TiPt<sub>3</sub> (I4/mmm, #139), (1 0 0) facet, film 9.7 angstroms in thickness by r²SCAN -> work function 4.74 eV [experiment: TiPt3 (Pm-3m): work function 5.02 eV (single crystal, (111) face, ultraviolet photoelectron spectroscopy)]
CrPd4 (I4/m), (110) surface, 8.6 Å film by r²SCAN (remark: not the ground state) -> work function 4.73 eV
Hf<sub>4</sub>MoGe<sub>3</sub> (I4/mcm, #140), (1 0 1) facet, film 4.7 angstroms in thickness by r²SCAN -> work function 3.87 eV
Mg4AlSn (P4/mmm), (101) surface, 11.6 Å film by HSE06 -> work function 3.75 eV
MgZrSb (I4/mmm), (001) surface, 14.7 Å film by MS-B86bl -> work function 3.38 eV
V5Pd (C2/m), (110) surface, 11.4 Å film by HSE06 -> work function 3.63 eV
Sr<sub>3</sub>Pd<sub>2</sub>As<sub>3</sub> (Cmcm, #63), (0 1 0) facet, film 11.2 angstroms in thickness by MS1 -> work function 3.17 eV
Ti5VRh6 (Immm), (001) surface, 12.1 Å film by r²SCAN -> work function 4.29 eV
ScMoO<sub>2</sub> (R-3m, #166), (11-20) facet, film 9.1 angstroms in thickness by PBEsol (remark: doubtful: the cell isn't fully relaxed) -> work function 2.62 eV
Pt<sub>4</sub>Cu (I4/m, #87), (1 0 1) facet, film 9.8 angstroms in thickness by PBEsol -> work function 5.26 eV
YRhBi2 (P4/nmm), (100) surface, 11.3 Å film by r2SCAN+SOC -> work function 3.97 eV
Rh<sub>3</sub>Pt<sub>7</sub>, (100) slab, film thickness ~14 Å, {110}-oriented with respect to the parent cubic axes by SG4 -> work function 4.79 eV
Co<sub>2</sub>PtNi<sub>2</sub>, (10-11) slab, with a thickness of about 9 Å, orientation given in the ordered crystal's own axes by r²SCAN -> work function 4.74 eV
TaNb<sub>2</sub>As (I-4, #82), (1 0 0) facet, film 10.3 angstroms in thickness by HSE06 -> work function 3.83 eV
Mg<sub>2</sub>Zn<sub>3</sub>Al<sub>2</sub>, (010) slab, with a thickness of about 10 Å, orientation given in the ordered crystal's own axes by HISS -> work function 4.22 eV
LuPtP (P-6m2, #187), (11-20) facet, film 6.1 angstroms in thickness by HSE06 -> work function 4.25 eV
VMo<sub>3</sub> (Immm, #71), (0 1 0) facet, film 10.9 angstroms in thickness by r²SCAN -> work function 4.59 eV
MnIr<sub>2</sub>Al<sub>4</sub> (R-3m, #166), (0001) facet, film 20.1 angstroms in thickness by optB88-vdW -> work function 4.10 eV
ZrRu<sub>2</sub>Si<sub>2</sub> (I4/mmm, #139), (1 0 0) facet, film 6.1 angstroms in thickness by vdW-DF2 -> work function 4.88 eV
CaPt<sub>2</sub>GaSn (P4/nmm, #129), (1 0 0) facet, film 8.5 angstroms in thickness by v2-sregTM -> work function 3.98 eV
CaAg<sub>2</sub>Ga<sub>2</sub> (P4/nmm, #129), (1 0 0) facet, film 8.6 angstroms in thickness by PBEsol -> work function 3.91 eV
Nb3W2Mo4 (P-3m1), (10-10) surface, 15.5 Å film by r²SCAN -> work function 3.90 eV
RuRh2NiAl4 (P4mm), (110) surface, 10.5 Å film by LDA -> work function 4.91 eV
RhCo<sub>4</sub> (I4/mmm, #139), (1 1 0) facet, film 7.2 angstroms in thickness by HSE06 (remark: doubtful: the cells may be in different spin or electronic states, so their differences needn't come from the stated change) -> work function 4.21 eV